PBE+D3(BJ) gives WNbTe4 (P21/m) a DOS near EF (about ±0.4 eV) of 0.403 states/eV per atom.

GGA-PBE predicts that fcc Ni (AFM, alternating (001) planes) has an atomic volume of 10.8 A^3/atom. As measured, Ni (Fm-3m) has a volume of 10.94 Å³/atom (diffraction).

r²SCAN predicts that In2AlN2As (P3m1) has a lowest zone-center optical phonon frequency (negative if imaginary) of 31.35 cm-1.

PET-OMat-S (machine-learned potential) gives tin tungsten oxide (SnWO5) (I4mm) (remark: without LO-TO splitting) a top zone-centre optical mode of 985 cm-1.